First-principles data

Ta3Mn3BeSi2 [P-62m] was studied in r2SCAN meta-GGA, where its volume equals 13.9 Å³ per atom.

Within DFT (PBE), KNbF6 [R3m] is found to have a volume of 29.5 Å³ per atom. Experiment gives KNbF6 (P-4c2) a volume of 16.85 Å³/atom (diffraction).